Simulation summary

| Crystal | Space group | Case | expt. | Functional | Remark | Result |
|---|---|---|---|---|---|---|
| ε-AuSn2 | - | (100) surface plane, 10.4 Å film | - | DFT-PBE | - | DOS near EF (about ±0.2 eV) 0.429 states/eV per atom |
| ordered AlAs0.5Sb0.5 | R3m, no. 160 | - | - | DFT-HSE06 | - | calculated band gap 1.10 eV |
| TiOCl | Pmmn, no. 59 | - | volume = 17.06 Å³/atom (diffraction) | DFT (LDA) | - | average volume per atom 15.1 A^3/atom |
| PtCuAl4 | I422 | neutral Cu vacancy, 24-atom cell, from the pure elements | - | SevenNet-0 (machine-learned potential) | - | defect formation energy 0.45 eV |
| ordered BiSbS1.5Te1.5 | Cm, no. 8 | - | - | DFT-PBEsol | without LO-TO splitting | top zone-centre optical mode 236 cm^-1 |
| Al2PAs | R3m | - | - | DFT-r2SCAN | - | calculated band gap 1.75 eV |
| Zr2Ta5C7 | C2/m, no. 12 | F(C) center (site 3 of 4), 1 in 21 | - | r2SCAN+D3(BJ) | doubtful: it includes the strain energy of another functional's geometry | substitution energy -2.39 eV |
| marcasite-type RuAs2 | - | neutral V(As) center, 24-atom cell | - | DFT-r2SCAN | - | average displacement of first-nearest-neighbor atoms away from the defect site 0.175 Å; maximum displacement of a host atom from its unrelaxed position 0.298 Å |
| SrAl4 | I4/mmm, no. 139 | neutral V(Sr) center, 25-atom cell | - | AM05 | - | DOS near EF (about ±0.4 eV) 0.282 states/eV per atom |
| TaNb2N3 | Cm, no. 8 | Mo(Nb) center (site 1 of 4), 1 in 12 | - | DFT-PBE | - | calculated largest Eg near the Fermi energy 0.404 eV; calculated occupied-unoccupied gap 0.000 eV |
| geikielite (MgTiO3) | R-3 | (0001) surface, 18.5 Å film | - | DFT-PBE | - | valence band maximum below the vacuum level 5.88 eV |
| MnFePdNi5 | Amm2, no. 38 | - | - | MACE-MPA-0 (machine-learned potential) | - | enthalpy of formation -0.10 eV atom⁻¹ |
| ordered CaZnS1.5Se0.5 | P3m1, no. 156 | - | - | DFT-r2SCAN | - | calculated band gap 2.02 eV |
| ordered Ga0.4Al0.6As | R3m, no. 160 | - | - | DFT-PBE | - | electron effective mass m* 0.06 m0 |
| Sn3S2 | P21/m, no. 11 | - | - | rev-vdW-DF2 | - | average volume per atom 26.5 A^3/atom |
| ordered SnSe0.5S1.5 | - | free-standing 2D crystal | - | DFT-PBE | - | valence band maximum below the vacuum level 6.51 eV |
| alpha-cristobalite SiO2 | P41212 | (001) surface, 5.3 Å film | SiO2 (amorphous): electron affinity = 0.9 eV (298 K) | DFT-PBE | - | electron affinity (EA) 4.73 eV |
| Na2LiN3O6 | Imm2 | - | - | DFT-PBEsol | - | average distance from Li to its 7 nearest neighbors 2.353 Å |
| TaSiC2 | P3m1, no. 156 | neutral V(Si) center (site 2 of 2), under +1.5% of biaxial strain in the (0001) plane (on the ordered crystal's own axes), 32-atom cell, from the pure elements | - | MACE-MPA-0 (machine-learned potential) | - | defect formation energy 4.82 eV |
| Ti2CoNi3Si6 | Amm2, no. 38 | neutral V(Ni) center (site 1 of 2), 24-atom cell, from the pure elements | - | PET-OMat-S (machine-learned potential) | - | defect formation energy 2.08 eV |
| In3Ga3Sb2As4 | Cm | - | - | DFT-PBEsol | - | polycrystalline P-wave velocity 4.085 km s⁻¹; transverse acoustic velocity vT in polycrystalline form 2.259 km s⁻¹; θD^el 248.7 K |
| orthorhombic GeS | - | - | - | rev-vdW-DF2 | - | electron effective mass m* 0.26 m0 |
| NbVO5 | Cc, no. 9 | - | - | DFT-HSE06 | - | calculated largest Eg near the Fermi energy 3.327 eV; calculated occupied-unoccupied gap 3.327 eV |
| TiTaSi2 | P-6m2 | neutral Si vacancy, 36-atom cell, from the pure elements | - | optB88-vdW | doubtful: it includes the strain energy of another functional's geometry | defect formation energy 1.40 eV |
| W2Mo3 | C2/m | (100) surface, 12.8 Å film | - | DFT-PBEsol | - | surface energy 3.40 J/m^2 |
| Hf3SiO8 | Cmmm, no. 65 | (100) surface plane, 9.9 Å film | - | PBE0@PBE | - | calculated band gap 4.46 eV |
| hexagonal GaP | - | (10-10) surface plane, 6.6 Å film | GaP (F-43m): ionisation energy = 6.01 eV | r2SCAN+D3(BJ) | - | valence band maximum below the vacuum level 5.55 eV |
| YInTe2Cl2 | Pc | - | - | PBE+D3(BJ) | - | hole effective mass (harmonic mean over directions) 0.743 m0 |
| ordered Mo0.5W0.5O3 | P-1, no. 2 | - | - | PET-OMat-S (machine-learned potential) | - | incompressibility 47 GPa |
| α-PbO | - | free-standing 2D crystal, 2 layers | - | rev-vdW-DF2 | - | electron effective mass m* 0.48 m0 |
| ordered Hf3TaTe0.5S0.5Se7 | - | free-standing 2D crystal | - | revPBE | doubtful: it includes the strain energy of another functional's geometry | mixing energy relative to isostructural Hf3TaSSe7 and Hf3TaTeSe7 sheets -0.028 meV/atom |
| MgSiO3 | C2/m, no. 12 | - | MgSiO3 (bridgmanite, Pnma): bulk modulus = 246.4 GPa (adiabatic) | SevenNet-l3i5 (machine-learned potential) | - | incompressibility 150 GPa |